triclinic La5Te7 [P-1] was studied in r2SCAN+rVV10, where its bulk modulus equals 33 GPa.
monoclinic Sc3InS6 [C2/c] was studied in G0W0 with spin-orbit coupling, where its theoretical band-gap energy equals 2.58 eV.
monoclinic hafnium trisulfide (HfS3) [P21/m] was studied in HSE06+D3, where its theoretical direct band gap equals 1.97 eV, its theoretical band gap including spin-orbit coupling equals 1.87 eV, its mass density equals 5.83 g/cm3 and its decomposition energy (negative if stable) equals -75 meV/atom. Experiment gives it an optical gap of 1.95 eV (ZrSe3 type, diffuse reflectance spectroscopy) and a density of 5.7 g/cm³. Experiment gives HfS3 (monoclinic ZrSe3-type, P21/m) a smallest direct gap of 2.3 eV (nanostructure, UV-vis-NIR absorption).
tetragonal Y4Ga2N [I4/mmm] was studied in DFT-PBEsol, where its mass density equals 5.35 g/cm3, its decomposition energy (negative if stable) equals 98 meV/atom and its DOS at E_F equals 0.48 per eV per atom.
Within r2SCAN+rVV10, orthorhombic Bi5Ta3O15 [Pnc2] is found to have a mass density of 9.41 g/cm3, a decomposition energy (negative if stable) of 27 meV/atom and a crystal binding energy relative to isolated atoms of 5.71 eV atom⁻¹.
Within DFT-r2SCAN, tetragonal BaCr2As2 [I4/mmm] is found to have a total magnetic moment per atom of 0.00 μ_B/atom.
tetragonal CaFeSi [P4/nmm] was studied in DFT-r2SCAN, where its mean E_vac for a set of vacancies equals 1.86 eV.
Within DFT-HSE06, orthorhombic lanthanum niobate (LaNbO4) [Cmc21] is found to have a theoretical direct band gap of 4.61 eV and a theoretical band gap including spin-orbit coupling of 4.41 eV. Experiment gives LaNbO4 (C2/c) an optical gap of 4.35 eV (from a fit that allows for excitons, at an unstated temperature, by diffuse reflectance, on a powder). Experiment gives LaNbO4 (monoclinic fergusonite, C2/c) a band gap of 4.35 eV (powder, UV-vis diffuse reflectance).
Within RPBE, the (5 1 1) surface of orthorhombic Mn3Pd7 [Cmmm] is found to have a H adsorption energy (RPBE) of -0.26 eV.
Within DFT-r2SCAN, tetragonal MgMo2O4 [I-4m2] is found to have a largest site-resolved magnetic moment of 0.86 μ_B and a magnetisation μ_0M of 0.00 T.
alpha-B2O3 [P3121] was studied in r2SCAN (on a learned potential's structures, which DFT didn't relax again where its forces were small, with any size correction from that potential's own relaxations) (remark: here with no correction for the supercell's size), where its E_m(V_O) along the lowest-barrier path equals 1.29 eV.
Interstitial Al in Fe7Co [Im-3m] was studied in DFT-r2SCAN (remark: with one Fe atom pushed out of its site, sensitive to the k-mesh), where its single-Al insertion potential equals -1.46 V.
orthorhombic lanthanum tritelluride (LaTe3) [Cmcm] was studied in r2SCAN+rVV10, where its shear modulus of elasticity equals 24 GPa and its elastic modulus equals 61 GPa.
Within DFT-r2SCAN, the (1 1 1) surface of tetragonal nickel orthotitanate (Ni2TiO4) [P4122] is found to have a surface energy of 1.32 J m-2.
trigonal Mg2Ga2Ti2O9 [P-3c1] (spin-restricted) was studied in r2SCAN+U, where its mean atomic volume equals 10.1 A^3/atom.
Within DFT-PBEsol, cubic lithium tetracyanoborate (LiBC4N4) [P-43m] is found to have a bulk modulus of 28 GPa.
Within DFT-r2SCAN, monoclinic La3Ni2Ga3 [C2/m] is found to have an E_f of -0.59 eV atom⁻¹.
The (1 1 0) surface of cubic BaZn [Pm-3m] was studied in RPBE (remark: on (110), next to Ba and Zn), where its RPBE activation energy for N2 dissociation from the gas phase equals 0.96 eV, its RPBE energy of N2 fragments coadsorbed on neighboring sites equals -0.68 eV and its RPBE energy of the N2 dissociation transition state relative to the gas-phase molecule and clean surface equals 0.964 eV.
Within DFT-HSE06, monoclinic Sr2NdTaO6 [P21/c] (remark: 4f levels left out) is found to have a theoretical direct band gap of 5.44 eV.
Within DFT-r2SCAN, the (112) surface of Ta4VSi3 [I4/mcm] is found to have a surface energy of 2.63 J m-2.
Li3V5O10 [P1] was studied in r2SCAN+U (remark: the magnetic order is undecided), where its largest site-resolved magnetic moment equals 1.46 μ_B, its magnetisation μ_0M equals 0.00 T and its energy change from FM to the most stable non-FM ordering equals 0.0 meV per magnetic atom.
tetragonal MgRuGe [P4/nmm] was studied in r2SCAN+rVV10, where its bulk modulus equals 108 GPa.
LuWO4 [P2/c] was studied in DFT-r2SCAN, where its shear modulus of elasticity equals 69 GPa and its elastic modulus equals 183 GPa.
Within RPBE, the (001) surface of NbPd6Ag [P4/mmm] is found to have a ΔE_ads(CO) at the RPBE level of -1.23 eV.